Calculated properties

At the MACE-MPA-0 (machine-learned potential) level, monoclinic CoGe [C2/m] shows an average volume per atom of 13.2 Å³/atom.

Experiment gives F2Mg (P42/mnm) a volume of 10.88 Å³/atom (diffraction). According to PET-OMat-S (machine-learned potential), hexagonal F2Mg [P63/mmc, #194] has an average volume per atom of 13.5 Å³/atom.

In the lab, CuInTe2 (I-42d) shows a volume of 29.33 Å³/atom (diffraction). At the WC level, chalcopyrite CuInTe2 shows an average volume per atom of 30.3 Å³/atom.

According to SevenNet-l3i5 (machine-learned potential), orthorhombic In5N8Sc3 [P222, #16] has an average volume per atom of 15.5 Å³/atom.

According to GGA-PBE, cubic Al4RhRu3 [Im-3m, #229] has an average volume per atom of 13.5 Å³/atom.

At the GGA-PBE level, SnGe2Te3 [P3m1] shows an average volume per atom of 29.9 Å³/atom.

At the LAK level, cubic C5Si3 [P-43m, #215] shows an average volume per atom of 9.2 Å³/atom.

According to MACE-MPA-0 (machine-learned potential), orthorhombic Cd2MgO4Pb [Amm2, #38] has an average volume per atom of 17.7 Å³/atom.

According to r²SCAN, ErNi4Ag [F-43m] (-0.5% biaxial strain in the (001) plane) has an average volume per atom of 13.6 Å³/atom.

At the GGA-PBEsol level, tetragonal Ge3SSeTe [I4mm, #107] shows an average volume per atom of 22.6 Å³/atom.

At the GGA-PBEsol level, tetragonal Co3Ni3PtW [P-4m2, #115] (+1% strain applied along the [110] axis) shows an average volume per atom of 11.5 Å³/atom.

At the MACE-MPA-0 (machine-learned potential) level, orthorhombic CoNi4Si10 [Immm, #71] (+3% strain applied along the [001] axis) shows an average volume per atom of 13.5 Å³/atom.

At the GFN1-xTB (tight binding) level, monoclinic Ge4PbSi4Sn3 [Cm, #8] (+1% strain applied along the [010] axis) shows an average volume per atom of 26.6 Å³/atom.

According to GGA-PBEsol, orthorhombic Al2As3In [Imm2, #44] has an average volume per atom of 24.5 Å³/atom.

At the GGA-PBE level, trigonal AlInN2 [P3m1, #156] (under an applied pressure of 4.5 GPa) shows an average volume per atom of 12.9 Å³/atom.

Experiment gives Pt3Sn (Pm-3m) at ambient pressure a volume of 16.00 Å³/atom (diffraction). According to DFT-LDA, L12 Pt3Sn (under an applied pressure of 4 GPa) has an average volume per atom of 15.5 Å³/atom.